TaSn₃S₆Se₂ [#6] by mTASK => R(589 nm) 17.66 %, n at 589 nm 2.077, Im(ñ) at 589 nm 0.788, n at 193 nm 2.711, Im(ñ) at 193 nm 1.347
K4MgCdSn2 [P-6m2], (11-20) surface, 13.0 Å film by HSE12s => IP 3.05 eV
ordered Hg₀.₄Zn₀.₆Se₀.₂Te₀.₈ (112̄0) [#160], 6.5 Å thin film by r²SCAN => calculated VBM–CBM gap 1.47 eV
Ca₅Pb₃ [#193] by r²SCAN => density of electronic states g(E) within roughly 0.4 eV on either side of the Fermi level 0.596 states/eV per atom
InSnI3 [Cmcm] by PBEsol => calculated largest gap near EF 1.368 eV, calculated energy gap between occupied and unoccupied states 1.368 eV
L12 Ni₃Al, Rh on the Al site (Rh_Al), sublattice concentration 1/8 by HSE06 => density of electronic states g(E) within roughly 0.4 eV on either side of the Fermi level 0.283 states/eV per atom, spin polarization near EF -9.50 %, total magnetic moment per cell 14.99 μ_B, largest single-site spin moment (m_max) 1.429 μ_B
NiCr₂S₄ [#227] by OFR2 (remark: doubtful) => density of electronic states g(E) within roughly 0.4 eV on either side of the Fermi level 0.487 states/eV per atom, spin polarization near EF 66.32 %, largest single-site spin moment (m_max) 2.650 μ_B [experimental value: NiCr2S4 (C2/m): ordered moment 1.57 μB (for Cr, 1.8 K, powder neutron diffraction)]
Y₂Ag₂Sn (100) [#127], 7.6 Å thin film by r²SCAN => mean nearest-neighbour distance 2.918 angstrom, z_max − z_min of the slab's atomic positions 6.215 angstrom, min. internuclear distance 2.810 angstrom
Ba₂SrCl₆ [#189], S on the Cl site (S_Cl) (12-fold site), doped with 2.78% sulfur by HSE06 => calculated largest gap near EF 2.739 eV, calculated energy gap between occupied and unoccupied states 1.969 eV, total magnetic moment per cell 1 μ_B, largest single-site spin moment (m_max) 0.784 μ_B
Co₂FeIn [#71] by MACE-MPA-0 (machine-learned potential) => V/N 13.4 Å³/atom [experimental value: Co2FeIn (Fm-3m): volume 11.67 Å³/atom (diffraction)]
W₃Se₂Te₄ [#187], Br on the Se site (Br_Se), sublattice concentration 1/8 by HSEsol (remark: doubtful) => total magnetic moment per cell 0.500 μ_B, largest single-site spin moment (m_max) 0.195 μ_B
ordered Ba₀.₅Ca₀.₅O [#62], Y on the Ba site (Y_Ba), sublattice concentration 1/8 by BLYP (remark: doubtful: it includes the strain energy of another functional's geometry) => energy of substitution 0.79 eV
Y6P5As [C2/m], neutral P vacancy (site 1 of 3), 36-atom cell by HSE12s => density of electronic states g(E) within roughly 0.4 eV on either side of the Fermi level 0.152 states/eV per atom
ordered Zn₀.₁₂₅Cd₀.₁₂₅Hg₀.₇₅Te [#6] by PBEsol => calculated VBM–CBM gap 0.00 eV
Sc4CSn2 [I4/mmm], N substituting for C, 1 in 5 by LDA (remark: doubtful: it includes the strain energy of another functional's geometry) => energy of substitution -3.17 eV
ordered AlP₀.₂₅As₀.₂₅Sb₀.₅ [#38], Si on the P site (Si_P), sublattice concentration 1/4 by HSE06 => calculated largest gap near EF 1.189 eV, calculated energy gap between occupied and unoccupied states 0.000 eV
Ba₂ScAsO₆ [#225], Ge on the As site (Ge_As), sublattice concentration 1/4 by r2SCAN+rVV10 => calculated largest gap near EF 3.520 eV, calculated energy gap between occupied and unoccupied states 0.000 eV
c-BP (110), 19.2 Å thin film by r²SCAN => EA 5.05 eV
CrPt₂Au [#123], Zn on the Pt site (Zn_Pt), sublattice concentration 1/16 by r²SCAN => density of electronic states g(E) within roughly 0.4 eV on either side of the Fermi level 0.691 states/eV per atom, spin polarization near EF 65.71 %, total magnetic moment per cell 27.82 μ_B, largest single-site spin moment (m_max) 3.476 μ_B
Mg₂TiRh₄In [#123], neutral vacant Rh site (Va_Rh), 32-atom supercell, elemental reference states by PET-MAD-S 1.6 (machine-learned potential) => E_f 1.79 eV
Y₃IrAg₂ (101̄0) [#164], 12.8 Å thin film by r²SCAN => mean nearest-neighbour distance 2.950 angstrom, z_max − z_min of the slab's atomic positions 11.35 angstrom, min. internuclear distance 2.837 angstrom
ordered Ge₀.₅Si₀.₅C (100) [#40], 7.9 Å thin film by rMS-RPBEl (remark: doubtful: it includes the strain energy of another functional's geometry) => surface energy σ 0.13 J m-2
SrRhGa (101) [#129], 15.0 Å thin film by LDA => E_vac − EF 3.38 eV
AgSbH₄F₂ [#139] by LDA (remark: doubtful: it includes the strain energy of another functional's geometry) => formation energy -0.51 eV atom⁻¹
Zr₄PtAg [#123], neutral Zr antisite on the Ag site (Zr_Ag), 24-atom supercell, elemental reference states by PBEsol => E_f 0.74 eV
InSnGaTe₃ [#42] by HSE06 => V/N 29.2 Å³/atom
ZnTe [#166] by GLLB-SC => effective mass of electrons 0.14 m_e [experimental value: ZnTe (cubic, F-43m): electron mass 0.122 m_e]
BaPdP (112̄0) [#194], 6.2 Å thin film by r2SCAN+SOC => E_vac − EF 2.87 eV
Ag₂Te₃ (001) [#71], 5.0 Å thin film by r2SCAN+SOC => density of electronic states g(E) within roughly 0.2 eV on either side of the Fermi level 0.709 states/eV per atom
Cu₂Al (001) [#141], 22.2 Å thin film by r2SCAN+D3(BJ)-ATM => density of electronic states g(E) within roughly 0.2 eV on either side of the Fermi level 0.271 states/eV per atom
Sc₄Ag₂CuAl (112̄0) [#166], 7.1 Å thin film by HISS => E_vac − EF 3.75 eV
AgPtAu₂Al₄ [#4] by LDA (remark: doubtful: it includes the strain energy of another functional's geometry) => formation energy -0.52 eV atom⁻¹